## AuSn₂ (space group No. 140)
r2SCAN results
mean atomic volume: 23.9 Å³ per atom
measured: AuSn2 (Pbca): volume 23.88 Å³/atom (diffraction)

## Cs₃Pu₄Br₁₂ (space group No. 71)
r2SCAN+rVV10 results
ΔEf: -1.92 eV atom⁻¹

## Sc₂GeP (space group No. 166)
r2SCAN results
principal component of the electric field gradient at the scandium site: -0.39 ×10²¹ V/m²
η of the EFG at Sc: 0.00
abs(CQ) for Sc: 2.09 MHz
max. NQR freq. (Sc): 0.448 MHz
principal component of the electric field gradient at the germanium site: -16.1 ×10²¹ V/m²
η of the EFG at Ge: 0.00

## K₄AgCl₆ (space group No. 128)
r2SCAN+rVV10 results
net magnetization: 0.00 μB per atom

## NiRh₂Pt (space group No. 123)
r2SCAN results
principal component of the electric field gradient at the nickel site: -1.65 ×10²¹ V/m²
η of the EFG at Ni: 0.00
abs(CQ) for Ni: 6.46 MHz
max. NQR freq. (Ni): 3.23 MHz
principal component of the electric field gradient at the rhodium site: 1.03 ×10²¹ V/m²
η of the EFG at Rh: 0.38

## ZrCu₄Ga (space group No. 216)
r2SCAN results
Zr 4d orbital occupancy per atom: 3.2
centre of gravity of the occupied Zr 4d states with respect to the Fermi energy: -3.18 eV
Cu 3d orbital occupancy per atom: 9.7
centre of gravity of the occupied Cu 3d states with respect to the Fermi energy: -3.94 eV
Ga 4s orbital occupancy per atom: 1.2
centre of gravity of the occupied Ga 4s states with respect to the Fermi energy: -7.51 eV

## Li3SrTcN3 (space group R-3)
r2SCAN results
effective hole mass parallel to the ab plane: 1.7 m0
effective hole mass along the crystallographic c axis: 3.0 m0

## CaCoC (space group No. 2)
r2SCAN results
average QTAIM charge of Ca: 1.38 e
average QTAIM charge of Co: -0.02 e
average QTAIM charge of C: -1.35 e

## Hf3PdPt12 (space group P4/mmm)
r2SCAN results
ΔEf: -0.88 eV atom⁻¹

## Co(OH)F (space group R3m)
HSE06 results
theoretical band gap: 4.42 eV

## CsNaTiO₃ (space group No. 63)
r2SCAN results
density of states effective mass for electrons: 2.2 m0
conduction-band effective DOS at 300 K: 8.4e+19 per cm³
energy of the next conduction band above the lowest one: 0.65 eV
mh*: 2.2 m0
m*_DOS,h: 6.3 m0
effective density of states for holes at T = 300 K: 4e+20 per cm³

## IOCl (space group No. 14)
r2SCAN+rVV10 results
hull distance: 80 meV atom⁻¹
energy of cohesion: 2.09 eV atom⁻¹
ρ: 4.10 g/cc
ΔEf with SOC: -0.218 eV atom⁻¹

## Sc₂ZrSnN (space group No. 123)
r2SCAN results
bulk modulus B0: 127 GPa

## Ba₃SrNb₂O₉ (space group No. 194)
r2SCAN shifted to the HSE06 gap results
ordinary index no at 589 nm (E ⊥ c): 2.02
n (E ∥ c, λ = 589 nm): 1.96

## C₂₀H₂₂Br₂I₂N₈O₄S₂ (space group No. 2)
r2SCAN+rVV10 results
splitting of the top two valence bands: 0.06 eV

## Sr₂MnRh₄Sn₃ (space group No. 115)
r2SCAN results
bulk modulus B0: 99 GPa

## V₇Au (space group No. 139)
r2SCAN results
plasma frequency ωp: 3.93 eV
square root of the mean-square Fermi velocity: 3.52 ×10⁵ m/s
ρ0 × λ: 11.9 ×10⁻¹⁶ Ω m²
lowest Drude plasma frequency: 3.79 eV
maximum plasma energy ħω_p: 3.99 eV
resistivity–mean free path product along the best axis: 11.4 ×10⁻¹⁶ Ω m²

## Sr5Ti5O13 (space group P-1)
r2SCAN+U results
bulk modulus B0: 135 GPa

## KPuTiO₅ (space group No. 15)
r2SCAN results
Pu magnetic moment: 2.70 μ_B

## MgAg₁₂Al₆ (space group No. 148)
r2SCAN results
first-neighbor distance r(Ag–Al): 2.76 Å
first-neighbor distance r(Mg–Ag): 2.90 Å

## V3MnRu2 (space group P4/mmm)
r2SCAN results
second-order elastic constant C11: 310 GPa
second-order elastic constant C12: 103 GPa
second-order elastic constant C13: 99.9 GPa
second-order elastic constant C33: 311 GPa
second-order elastic constant C44: 95.4 GPa
second-order elastic constant C66: 101 GPa

## Cu₃ScO₆ (space group No. 65)
r2SCAN results
energy offset ΔE to the next same-spin valence band: 0.23 eV

## thortveitite-type Mn₂P₂O₇ (space group No. 12)
r2SCAN+U shifted to the HSE06 gap results
RI (long-wavelength limit): 1.69
clamped-ion dielectric permittivity ε(∞): 2.85
real refractive index (589 nm): 1.70
birefringence Δn at long wavelengths: 0.023
Δn(589 nm): 0.024
reciprocal dispersive power: 67
measured: refractive index 1.695 (at 589 nm)

## KCeAlS₄ (space group No. 11)
r2SCAN+rVV10 results
electron effective mass: 35.00 m0